Computed values

In experiments on ZrTe (P63/mmc), the volume is 22.49 Å³/atom (diffraction). Calculations on NiAs-type zirconium monotelluride with r2SCAN+D4 yield a volume of 23.9 Å^3/atom. With r2SCAN+rVV10, we obtain for NaEuSnF₆ (P3) a maximum local magnetic moment of 6.15 Bohr magnetons, a volume magnetization μ_0M of 0.59 T, an absolute value of the spin polarization at E_F of 99 % and an energy advantage of parallel spin alignment over the best alternative arrangement of 5 meV per magnetic atom. With r2SCAN+rVV10, we obtain for CuTe2I (P21/c) a highest hole effective mass in any crystal direction of 2.13 m₀, a vertical energy spacing from the valence band edge to the next band below of 0.26 eV, a smallest vertical gap to the next band up among states near the conduction band edge of 0.00 eV, a minimum energy spacing between the highest and second-highest valence bands near the band edge of 0.00 eV and an average effective mass of the heavier carrier of 1.48 m₀. Calculations on Ca₂HfNF₅ (Imm2) with HSE06 yield a theoretical minimum direct energy gap of 4.46 eV. As measured, KAlSiO4 (kaliophilite) has a refractive index of 1.532 (at 589 nm). As measured, KAlSiO4 (kalsilite, P63) has a size of the birefringence of 0.005 (at 589 nm). Calculations on trigonal kalsilite (KAlSiO₄) with r2SCAN, of the electrons alone, at long wavelengths yield an optical anisotropy Δn of 0.003 and an index of refraction (n) of 1.540. With r2SCAN+rVV10, we obtain for Li₂SbAsTe₄ (R-3m) a net magnetization of 0.00 μ_B/atom. With r2SCAN, we obtain for Pd₃Sb (Fm-3m) a width of the spectral range with hyperbolic behavior of 0.00 eV, a chroma C* of 22, a lightness L* of 76, an a* value of 5, a CIELAB b* of 22 and a minimum principal-axis plasma energy ħω_p,min of 7.22 eV. Calculations on CsSnSe3 (P-1) with HSE06 yield a theoretical band-gap energy of 1.89 eV. With r2SCAN, we obtain for In₂TiO₅ (indium titanate) (Imm2) a static dielectric constant ε_0 of 10.4. Calculations on BiAsF6 (R3) with vdW-DF-cx yield a density of 4.54 g/cm³ and a formation energy ΔE_cp relative to the most competing phases of 106 meV atom⁻¹. With r2SCAN, we obtain for Tl3NbMo2S6 (P-62m) a solar absorptance of a flat surface of 55 %, a plasmonic figure of merit −ε′/ε″ at 633 nm of 0.00, an optical reflectivity at a wavelength of 633 nm of 34 % and a T_vis (daylight, 10 nm thick film) of 37 %. With r2SCAN+rVV10 with independent particles and HSE06's gap, at 589 nm, we obtain for RbBr₂Cl (R3m) a birefringence Δn at 589 nm for a photon energy below the direct gap of 1.106.